First-principles data

| crystal | symmetry | functional | volume per atom [Å³ per atom] | measured |
|---|---|---|---|---|
| beryllium gallium oxide (BeGa2O4) | I-42d, No. 122 | r²SCANh | 10.0 | - |
| Tc4Os2CN | P-6m2, No. 187 | DFT-r2SCAN | 11.9 | - |
| Sr3PbO | P63/mmc | DFT-r2SCAN | 28.4 | Sr3PbO (Pm-3m): volume 27.32 Å³/atom (diffraction) |
| rubidium gold oxide (RbAuO2) | Pmmm, No. 47 | DFT-r2SCAN | 17.5 | RbAuO2 (Cmcm): volume 20.89 Å³/atom (diffraction) |